GeScTe(100) (P4/nmm), 5.7 Å thick layer by PBEsol -> work function 4.2 eV
AgO₈Pd₄(110) (C2/m), 15.6 Å thick layer by r2SCAN+rVV10 -> work function 6.6 eV
Nb2Rh5Pt5 (C2/m), (100) surface, 15.6 Å film by r²SCAN -> work function 4.6 eV
Ag₂Mg₂Sn₂Sr(101̄0) (R3̄m), 4.1 Å thick layer by LDA -> work function 3.4 eV
Au₅Hf(010) (Cmmm), 18.1 Å thick layer by LDA -> work function 5.3 eV
TaSe2 (R-3m), sheet, 4 layers by r2SCAN+D3(BJ) -> work function 4.8 eV [experimental value: TaSe2 (P63/mmc): work function 5.5 eV (film, 4 layers, in-situ ultraviolet photoemission)]
AgAu₂In(100) (I4̄m2), 6.1 Å thick layer by HSE06 -> work function 4.4 eV
Mg₂Ru₂Sn(100) (P4/mbm), 6.6 Å thick layer by PBEsol -> work function 3.9 eV
AgAu₃(112̄0) (P6̄m2), 4.3 Å thick layer by PBEsol (remark: doubtful) -> work function 5.2 eV
BaFeP (P4/nmm), (100) surface, 17.1 Å film by HSE06 -> work function 2.7 eV
GaRu₄Ti₅(110) (P4/mmm), 6.5 Å thick layer by r²SCAN -> work function 4.6 eV
Cu₄InPd₇(001) (P1̄), 19.8 Å thick layer by optPBE-vdW -> work function 5.1 eV